formula; space group; system; theory; density of states N(E) averaged over approximately E_F ± 0.2 eV [states/eV per atom]; average electron speed at the Fermi level [10⁵ m/s]; spin polarization around the Fermi energy [%]; largest local magnetic moment (spin contribution) [Bohr magnetons]; orientationally averaged unscreened plasma frequency [eV]; ρ × λ (directional average) [10⁻¹⁶ Ω m²]; experiment
Fe₂P (diiron phosphide); Fm3̄m; fixed Ir₂P cell; PBEsol; 1.492; 2.190; -74.04; 1.386; 4.356; 7.823; unstrained Fe2P (P-62m): ordered moment 1.7 μB (single crystal, for Fe, 77 K, polarized neutron diffraction at liquid-nitrogen temperature)